DFT-LDA gives magnesia in P3m1, #156 (on the lattice of ZnO) a theoretical smallest valence-to-conduction band gap at the same k-point of 3.612 eV. As measured, unstrained MgO (rock-salt, Fm-3m) has a band gap of 7.8 eV (approximate). evGW@r2SCAN gives aluminium phosphide in P42/mnm, #136 (-3% biaxial strain in the (100) plane) a theoretical smallest valence-to-conduction band gap at the same k-point of 3.337 eV. When unstrained AlP (cubic, F-43m) is measured, the smallest direct gap is 3.6 eV (4.2 K, at Γ point). MN15 predicts that Zr2PtS6 in P-3m1 (+1% uniaxial strain along [1-100]) has a theoretical smallest valence-to-conduction band gap at the same k-point of 3.533 eV. DSH predicts that ordered ZnS0.6Te0.4 in C2, #5 (-1.5% uniaxial strain along [010]) has a theoretical smallest valence-to-conduction band gap at the same k-point of 2.912 eV. TM predicts that In5GaAl2O12 in P1 (+1% biaxial strain in the (100) plane) has a theoretical smallest valence-to-conduction band gap at the same k-point of 2.016 eV. DD-RSH-CAM predicts that ordered Ga0.25Al0.75N in R-3m, #166 has a theoretical smallest valence-to-conduction band gap at the same k-point of 6.225 eV. In the lab, Ga0.25Al0.75N (alloy, P63mc) shows a band gap of 5.2 eV (film, doped, 295 K, photoluminescence). HSE06 hybrid DFT predicts that rock-salt PbTe in Fm-3m has a theoretical smallest valence-to-conduction band gap at the same k-point of 1.181 eV. In experiments on it, the smallest direct gap is 0.32 eV (rocksalt, 300 K, direct). r2SCAN meta-GGA predicts that MgZn4Se2Te3 in R3m (+2% uniaxial strain along [1-100]) has a theoretical smallest valence-to-conduction band gap at the same k-point of 1.061 eV.